Computed values

[r2SCAN+rVV10 shifted to the HSE06 gap] InTl4I5 (space group I4/m, tetragonal): calculated onset above band gap = 0.08 eV, onset of direct absorption at 10 per μm = 3.29 eV, direct absorption at 589 nm = 0.00 per μm, efficiency of an ideal solar cell 0.5 μm thick by direct absorption = 15.6 %
[r2SCAN+U] Fe2P2O7 (space group C2/m): volume = 11.1 Å³ per atom; vs experiment: Fe2P2O7 (P21/c): volume 11.11 Å³/atom (298 K, diffraction)